Calculated properties

- rhombohedral HfGaS₂ in R3̄m: r²SCAN+rVV10 V/N 23 Å3/atom
- Cd2HgS2Te in Cm, at 3 GPa: r²SCAN V/N 27 Å3/atom
- hexagonal CeZnGe in P6₃/mmc: HSE (remark: doubtful) V/N 23 Å3/atom
- monoclinic MoAs₂ in C2/m, biaxially strained by +2% in the (010) plane: GGA-PBEsol V/N 17 Å3/atom; vs experiment: unstrained MoAs2 (C2): volume 16.77 Å³/atom (diffraction)
- hexagonal Nb₂PbC in P6₃/mmc: r²SCAN V/N 17 Å3/atom
- orthorhombic Ga₂B₃As₃Sb₂ in Imm2: GGA-PBEsol V/N 19 Å3/atom
- trigonal NaLiTiF₆ in P312: WC V/N 12 Å3/atom
- rock-salt YN in Fm3̄m, biaxially strained by -1.5% in the (111) plane: BEEF-vdW V/N 14 Å3/atom; vs experiment: unstrained YN (Fm-3m): volume 14.50 Å³/atom (diffraction)
- tetragonal CaGeAs₂ in I4̄2d: OFR2 V/N 25 Å3/atom
- Ti3Rh2In3 in P-62m: GGA-PBEsol V/N 17 Å3/atom
- trigonal SiSn in P3m1: r²SCAN+SOC V/N 27 Å3/atom
- Cs2Rb2HgSb2 in R-3m, -1% biaxial strain in the (0001) plane: r²SCAN V/N 52 Å3/atom
- Fe3GaN in Cmcm: HSE (remark: doubtful) V/N 12 Å3/atom
- cubic Cr₆GaGe in Pm3̄, biaxially strained by +2.4% in the (001) plane: MACE-MPA-0 (machine-learned potential) V/N 13 Å3/atom
- tetragonal PbGe₄SiN₈ in I4̄: GGA-PBEsol V/N 12 Å3/atom
- NaNbWO6 in P-421m: HSE V/N 12 Å3/atom
- monoclinic FeCoPdNi in P2/m, biaxially strained by +1% in the (001) plane: GGA-PBEsol V/N 12 Å3/atom
- Mg6MnO8 in Fm-3m, -1% uniaxial strain along [001]: PET-OMat-S (machine-learned potential) V/N 10 Å3/atom
- cubic PtIr₃Al₄ in Im3̄m: GGA-PBEsol V/N 14 Å3/atom
- orthorhombic MgCd₃S₃Se in Pmmm, biaxially strained by +1.5% in the (100) plane: PET-MAD-S 1.6 (machine-learned potential) V/N 21 Å3/atom
- cubic LiLuNiGe in F4̄3m: PET-OMat-S (machine-learned potential) V/N 15 Å3/atom
- monoclinic K₂CaSnO₄ in P2/m: TM V/N 15 Å3/atom
- cubic RhPtNiGa in F4̄3m, biaxially strained by +2.25% in the (110) plane: GGA-PBEsol V/N 13 Å3/atom
- tetragonal Fe₂CuAlC in P4/mmm: DFT-LDA V/N 10 Å3/atom
- monoclinic Cd₃AsCl₃ in Pm: GGA-PBEsol V/N 31 Å3/atom; vs experiment: Cd3AsCl3 (Pnma): volume 26.93 Å³/atom (diffraction)
- monoclinic Sc₂CuAgO₄ in C2/m: GGA-PBEsol V/N 13 Å3/atom
- orthorhombic SrZn₂O₃ in Immm: rigid-ion Morse (force field) V/N 12 Å3/atom
- hexagonal CaCu in P6₃/mmc: r²SCAN V/N 27 Å3/atom
- monoclinic Mg₂CrN₃ in C2/c: HSE V/N 11 Å3/atom
- tetragonal Lu₂SbO₂ in I4/mmm: SOGGA V/N 18 Å3/atom
- L12 TiCo₃ in Pm3̄m, biaxially strained by +3% in the (110) plane: PET-OMat-S (machine-learned potential) V/N 12 Å3/atom; vs experiment: unstrained TiCo3 (Pm-3m): volume 11.80 Å³/atom (diffraction)
- cubic YGaCl₆ in Fm3̄m: revPBE0 V/N 32 Å3/atom